Computed values

AuTlSeTe (P3m1, trigonal), P = 2 GPa
functional: DFT-PBE
average volume per atom: 31 Å³/atom

B2NP (P3m1, trigonal), P = 6 GPa
functional: PBE+D3(BJ)
average volume per atom: 9 Å³/atom

InGaAsSb (Pmm2, orthorhombic), +0.75% (010) biaxial strain
functional: PET-OMat-S (machine-learned potential)
average volume per atom: 30 Å³/atom

Au2SnBi (P-6m2)
functional: DFT-r2SCAN
average volume per atom: 25 Å³/atom

PbZrO3 (Amm2, orthorhombic), +2% (001) biaxial strain
functional: PET-MAD-S 1.6 (machine-learned potential)
average volume per atom: 15 Å³/atom
experimental value: unstrained PbZrO3 (Amm2): volume 14.36 Å³/atom (diffraction)

wurtzite InN (P63mc)
functional: PET-OMAD-S+D3(BJ) (machine-learned potential)
average volume per atom: 15 Å³/atom
experimental value: volume 15.39 Å³/atom (diffraction)

NaInS2 (R-3m, rhombohedral), +2% (0001) biaxial strain
functional: PET-MAD-S 1.6 (machine-learned potential)
average volume per atom: 22 Å³/atom
experimental value: unstrained NaInS2 (R-3m): volume 20.76 Å³/atom (diffraction)

tausonite (SrTiO3)
functional: optB88-vdW
average volume per atom: 12 Å³/atom
experimental value: volume 11.91 Å³/atom (diffraction)

Zn4S3Se (P3m1)
functional: Stillinger-Weber (force field)
average volume per atom: 21 Å³/atom

TaWMo4P6 (Pmm2, orthorhombic), -1.6% (010) biaxial strain
functional: DFT-PBEsol
average volume per atom: 14 Å³/atom

Zn2InAl3O8 (Cm, monoclinic)
functional: MACE-MPA-0 (machine-learned potential)
average volume per atom: 11 Å³/atom

LuNbO4 (P2/c, monoclinic), +0.75% (001) biaxial strain
functional: DFT-PBEsol
average volume per atom: 12 Å³/atom